At the DFT (r2SCAN) level, BeGeCTe (I2₁2₁2₁) shows a lattice parameter a of 4.956 Å, a b-axis length of 5.011 Å, a c-axis lattice parameter of 10.86 Å, a density of 5.448 g/cc, a mean NN distance of 2.090 Å and a distance from tellurium to the closest atom in its first coordination shell of 2.536 Å.
At the r2SCAN+D3(BJ) level, SbOCl₃ (P4₂/mnm) (under 1.5 GPa) shows a lattice parameter a of 10.60 Å, a c-axis lattice parameter of 3.776 Å, a density of 3.824 g/cc, a mean NN distance of 2.199 Å and an average distance from the Sb site to its 2 nearest neighbors of 1.918 Å.
According to PBE+D3(BJ), Hf2ZrTiS8 (P2/m) (-2% biaxial strain in the (001) plane) has a lattice parameter a of 6.031 Å, a b-axis length of 3.484 Å, a c-axis lattice parameter of 11.46 Å, a density of 5.191 g/cc, a mean NN distance of 2.480 Å and a distance from sulfur to the closest atom in its first coordination shell of 2.431 Å.
According to DFT (PBEsol), TiRuNi₂Si₈ (Cmmm) (under 16 GPa) has a lattice parameter a of 6.744 Å, a b-axis length of 12.81 Å, a c-axis lattice parameter of 3.591 Å, a density of 5.258 g/cc, a mean NN distance of 2.299 Å and a distance from titanium to the closest atom in its first coordination shell of 2.481 Å.
According to DFT (PBE), gamma-TiH (P4₂/mmc) ((001) biaxial strain, ε = +1.5%) has a lattice parameter a of 2.993 Å, a c-axis lattice parameter of 4.536 Å, a density of 3.995 g/cc, a mean NN distance of 1.878 Å, a distance from titanium to the closest atom in its first coordination shell of 1.878 Å and a longest Ti bond length in the first coordination shell of 1.878 Å.
According to DFT (PBE), B5N2As3 (Imm2) has a lattice parameter a of 3.094 Å, a b-axis length of 15.29 Å, a c-axis lattice parameter of 4.384 Å, a density of 4.915 g/cc, a mean NN distance of 1.759 Å and a distance from boron to the closest atom in its first coordination shell of 1.579 Å.
At the DFT (LDA) level, AlB₃N₃P (Cm) (uniaxial [001] strain of -1.5%) shows a lattice parameter a of 19.84 Å, a b-axis length of 2.676 Å, a c-axis lattice parameter of 5.099 Å, a density of 3.329 g/cc, a mean NN distance of 1.623 Å and a distance from nitrogen to the closest atom in its first coordination shell of 1.486 Å.
At the DFT (PBE) level, ordered Ga₀.₅Al₀.₅N (Cm) (ordered, space group Cm, 56% unlike pairs) shows a lattice parameter a of 11.66 Å, a b-axis length of 3.172 Å, a c-axis lattice parameter of 7.520 Å, a density of 4.626 g/cc, a mean NN distance of 1.918 Å and a lattice parameter β (conventional cell) of 105.0 °.
According to PBE+U, Sr2YV3O9 (P1) has a lattice parameter a of 5.556 Å, a b-axis length of 5.571 Å and a c-axis lattice parameter of 6.785 Å.
According to DFT (PBEsol), Mg₂AsI (R3m) has a lattice parameter a of 4.420 Å, a c-axis lattice parameter of 22.14 Å, a density of 3.331 g/cc, a mean NN distance of 2.609 Å, a distance from iodine to the closest atom in its first coordination shell of 2.941 Å and a longest I bond length in the first coordination shell of 3.305 Å.
At the DFT (LDA) level, ordered Mg₀.₅Hg₀.₅Se (R3m) shows a lattice parameter a of 4.254 Å, a c-axis lattice parameter of 20.49 Å, a density of 5.941 g/cc, a mean NN distance of 2.573 Å, a distance from mercury to the closest atom in its first coordination shell of 2.624 Å and a longest Hg bond length in the first coordination shell of 2.635 Å.
According to DFT (r2SCAN), ordered Hg₀.₅Zn₀.₅S (Cm) has a lattice parameter a of 14.78 Å, a b-axis length of 3.966 Å, a c-axis lattice parameter of 9.622 Å, a density of 6.051 g/cc, a mean NN distance of 2.411 Å and a lattice parameter β (conventional cell) of 105.5 °.
According to DFT (PBEsol), sinoite (Si₂N₂O) ((010) biaxial strain, ε = -1.2%) has a lattice parameter a of 8.824 Å, a b-axis length of 5.551 Å, a c-axis lattice parameter of 4.809 Å, a density of 2.825 g/cc, a mean NN distance of 1.664 Å and a distance from silicon to the closest atom in its first coordination shell of 1.628 Å. Measurements on Si2N2O (Cmc21) find a = 8.871, b = 5.491, c = 4.85 Å (diffraction, on the paper's own axes). Measurements on unstrained Si2N2O (sinoite, Cmc21) find a density of 2.84 g/cm³ (calculated density).
According to DFT (r2SCAN), VWN₂ (Pmm2) (uniaxial [001] strain of -2.4%) has a lattice parameter a of 2.771 Å, a b-axis length of 2.832 Å, a c-axis lattice parameter of 4.738 Å, a density of 11.73 g/cc, a mean NN distance of 2.102 Å and a distance from vanadium to the closest atom in its first coordination shell of 2.093 Å.
At the DFT (r2SCAN) level, SrZn2As2 (P-3m1) shows a lattice parameter a of 4.218 Å, a c-axis lattice parameter of 7.283 Å, a density of 5.449 g/cc and a mean NN distance of 2.660 Å. In the lab, it shows a = 4.223, c = 7.268 Å (powder X-ray diffraction).
At the rVV10 level, BiSbAs2O8 (Pm) (+1% uniaxial strain along [001]) shows a lattice parameter a of 4.805 Å, a b-axis length of 7.241 Å, a c-axis lattice parameter of 5.262 Å, a density of 5.555 g/cc, a mean NN distance of 1.792 Å and a distance from oxygen to the closest atom in its first coordination shell of 1.702 Å.
At the DFT (PBE) level, TaVCN (Pmm2) (at 4 GPa) shows a lattice parameter a of 2.776 Å, a b-axis length of 2.903 Å, a c-axis lattice parameter of 4.983 Å, a density of 10.66 g/cc and a mean NN distance of 2.159 Å.
According to PBE+D3(BJ), HfPtS₂Se₂ (Pm) (uniaxial [010] strain of -3%) has a lattice parameter a of 5.852 Å, a b-axis length of 3.540 Å, a c-axis lattice parameter of 5.991 Å, a density of 7.970 g/cc, a mean NN distance of 2.468 Å and a distance from hafnium to the closest atom in its first coordination shell of 2.474 Å.
At the DFT (PBEsol) level, Bh CoPt (under 6 GPa) shows a lattice parameter a of 2.661 Å, a c-axis lattice parameter of 4.170 Å, a density of 16.50 g/cc, a mean NN distance of 2.590 Å, a distance from cobalt to the closest atom in its first coordination shell of 2.590 Å and a longest Co bond length in the first coordination shell of 2.661 Å. Experiment gives CoPt (phase not stated) at ambient pressure a density of 15.7 g/cm³ (X-ray density).
At the PBE+D3(BJ) level, ZrMo₃S₈ (Pmm2) shows a lattice parameter a of 3.227 Å, a b-axis length of 11.95 Å, a c-axis lattice parameter of 5.634 Å, a density of 4.858 g/cc, a mean NN distance of 2.423 Å and a distance from zirconium to the closest atom in its first coordination shell of 2.490 Å.
According to DFT (PBEsol), AgLaF₄ (P-6m2) has a lattice parameter a of 4.074 Å, a c-axis lattice parameter of 5.401 Å, a density of 6.903 g/cc and a mean NN distance of 2.376 Å.
At the DFT (r2SCAN) level, CuGaSiO4 (Cc) (-1% biaxial strain in the (001) plane) shows a lattice parameter a of 5.959 Å, a b-axis length of 10.30 Å, a c-axis lattice parameter of 5.695 Å, a density of 4.813 g/cc, a mean NN distance of 1.694 Å and a distance from silicon to the closest atom in its first coordination shell of 1.592 Å.
According to DFT (PBEsol), CaMoO₃ (Cmcm) ((001) biaxial strain, ε = -4.5%) has a lattice parameter a of 2.782 Å, a b-axis length of 9.779 Å, a c-axis lattice parameter of 7.584 Å, a density of 5.926 g/cc, a mean NN distance of 2.055 Å and a distance from calcium to the closest atom in its first coordination shell of 2.304 Å. In experiments on unstrained CaMoO3 (perovskite type, Pnma), the density is 5.171 g/cm³ (X-ray cell volume).
According to DFT (PBEsol), SnGeSi2O8 (Cmm2) (+1.6% biaxial strain in the (100) plane) has a lattice parameter a of 6.101 Å, a b-axis length of 6.376 Å, a c-axis lattice parameter of 5.866 Å, a density of 5.465 g/cc, a mean NN distance of 1.831 Å and a distance from tin to the closest atom in its first coordination shell of 2.030 Å.
According to DFT (PBE), Ta3NbO10 (Pmm2) has a lattice parameter a of 3.858 Å, a b-axis length of 7.421 Å, a c-axis lattice parameter of 6.234 Å, a density of 7.404 g/cc, a mean NN distance of 1.940 Å and a distance from niobium to the closest atom in its first coordination shell of 1.914 Å.
According to DFT (PBE), Cr₂HF (P-4m2) (under 3 GPa) (remark: not the ground state) has a lattice parameter a of 2.701 Å, a c-axis lattice parameter of 5.333 Å, a density of 5.294 g/cc, a mean NN distance of 1.796 Å, a distance from chromium to the closest atom in its first coordination shell of 1.679 Å and a longest Cr bond length in the first coordination shell of 1.679 Å.
According to PBE+D3(BJ), TaSn₂S₃Se₃ (P3m1) has a lattice parameter a of 3.626 Å, a c-axis lattice parameter of 17.79 Å, a density of 6.157 g/cc, a mean NN distance of 2.602 Å, a distance from tantalum to the closest atom in its first coordination shell of 2.627 Å and a longest Ta bond length in the first coordination shell of 2.629 Å.
According to DFT (PBE), chalcopyrite ZnGeAs₂ (uniaxial [001] strain of +1.5%) has a lattice parameter a of 5.728 Å, a c-axis lattice parameter of 11.54 Å, a density of 5.051 g/cc, a mean NN distance of 2.486 Å, a distance from arsenic to the closest atom in its first coordination shell of 2.485 Å and a longest As bond length in the first coordination shell of 2.487 Å. When unstrained ZnGeAs2 (chalcopyrite, I-42d) is measured, a = 5.672, c = 11.153 Å (298 K) and the density is 5.325 g/cm³ (298 K, X-ray).
At the PBE+U level, Gd₂Fe₁₅Co₂ (R-3m) shows a lattice parameter a of 8.478 Å and a c-axis lattice parameter of 12.45 Å.
At the DFT (r2SCAN) level, Li4Cd2SnGeS8 (Pm) (at 0.5 GPa) shows a lattice parameter a of 6.443 Å, a b-axis length of 7.865 Å, a c-axis lattice parameter of 6.886 Å, a density of 3.333 g/cc, a mean NN distance of 2.357 Å and a distance from germanium to the closest atom in its first coordination shell of 2.217 Å.
According to DFT (PBE), ordered Mo₀.₅W₀.₅O₃ (P4mm) ((001) biaxial strain, ε = -2.4%) has a lattice parameter a of 5.203 Å, a c-axis lattice parameter of 4.270 Å, a density of 5.399 g/cc, a mean NN distance of 1.801 Å, a distance from tungsten to the closest atom in its first coordination shell of 1.743 Å and a longest W bond length in the first coordination shell of 1.889 Å.
At the DFT (PBE) level, MnS (P6₃/mmc) shows a lattice parameter a of 3.553 Å, a c-axis lattice parameter of 5.937 Å, a density of 4.451 g/cc, a mean NN distance of 2.532 Å, a distance from manganese to the closest atom in its first coordination shell of 2.532 Å and a longest Mn bond length in the first coordination shell of 2.532 Å. Measurements on MnS (alabandite, Fm-3m) find a density of 4.05 g/cm³ (given as specific gravity, natural mineral).